ordered TiTa₀.₅Nb₀.₅W₂ (space group P2/m), [100] axis strained uniaxially by +1.5% | PBE | average DOS within approximately ±0.2 eV of the Fermi level 1.123 states/eV per atom
rhombohedral Sb (space group R-3m), -1% biaxial strain in the (0001) plane | PBE (remark: doubtful) | average DOS within approximately ±0.2 eV of the Fermi level 0.111 states/eV per atom
Fe1 N1 O2 Sr1 (space group P4/mmm) | r2SCAN | average DOS within approximately ±0.2 eV of the Fermi level 0.406 states/eV per atom | spin polarisation in the vicinity of the Fermi level 40.01 % | highest spin magnetic moment among all atomic sites 2.682 Bohr magnetons
Hf1 Nb1 O6 Si1 (space group Imm2) | PBE | average DOS within approximately ±0.2 eV of the Fermi level 0.156 states/eV per atom
Co1 Ni1 Ru1 Si6 (space group P3m1) | PBE | average DOS within approximately ±0.2 eV of the Fermi level 0.347 states/eV per atom
Pb1 S3 Ti1 (space group Pm3̄m), under an applied pressure of 6 GPa | PBEsol | average DOS within approximately ±0.2 eV of the Fermi level 0.317 states/eV per atom
Al1 Mn1 Ru1 Ta1 (space group F4̄3m), (001) plane strained biaxially by -0.5% | r2SCAN | average DOS within approximately ±0.2 eV of the Fermi level 0.726 states/eV per atom | average Fermi velocity 2.275 10⁵ m/s | spin polarisation in the vicinity of the Fermi level -96.15 % | highest spin magnetic moment among all atomic sites 1.120 Bohr magnetons
zinc-blende TiN | LDA | average DOS within approximately ±0.2 eV of the Fermi level 0.429 states/eV per atom | average Fermi velocity 5.108 10⁵ m/s
C40 TaSi₂ | LDA | average DOS within approximately ±0.2 eV of the Fermi level 0.358 states/eV per atom
Nb1 O2 (space group I4₁/amd), under an applied pressure of 6 GPa | rSCAN | average DOS within approximately ±0.2 eV of the Fermi level 0.221 states/eV per atom
ordered Ta₀.₅Nb₀.₅N (space group P3m1) | PBEsol | average DOS within approximately ±0.2 eV of the Fermi level 0.249 states/eV per atom | average Fermi velocity 3.338 10⁵ m/s
blue gold (AuIn₂) | r²SCAN+D4 | average DOS within approximately ±0.2 eV of the Fermi level 0.327 states/eV per atom | average Fermi velocity 12.09 10⁵ m/s | shear modulus (VRH average) 23.42 GPa | Young's modulus (Voigt–Reuss–Hill average) 63.52 GPa | second-order elastic constant C11 98.64 GPa | second-order elastic constant C12 61.03 GPa
N5 Ta2 Ti2 Zr1 (space group R3m) | AM05 | average DOS within approximately ±0.2 eV of the Fermi level 0.413 states/eV per atom
β′-AgZn (space group Pm-3m) | r2SCAN | average DOS within approximately ±0.2 eV of the Fermi level 0.234 states/eV per atom | shear modulus (VRH average) 28.10 GPa | Young's modulus (Voigt–Reuss–Hill average) 77.67 GPa | second-order elastic constant C11 119.6 GPa | second-order elastic constant C12 105.1 GPa | second-order elastic constant C44 63.07 GPa; vs experiment: C11 101.9 GPa (ultrasonic pulse-echo data of Matsuo 1980), C44 54.8 GPa (ultrasonic pulse-echo data of Matsuo 1980)
C4 Sc1 Ti3 (space group Cmmm), (010) plane strained biaxially by +1.5% | LDA | average DOS within approximately ±0.2 eV of the Fermi level 0.278 states/eV per atom
ordered In₀.₅Ga₀.₅Se₀.₂₅Te₀.₇₅ (space group Pmm2), under an applied pressure of 4.5 GPa | PBEsol | average DOS within approximately ±0.2 eV of the Fermi level 0.376 states/eV per atom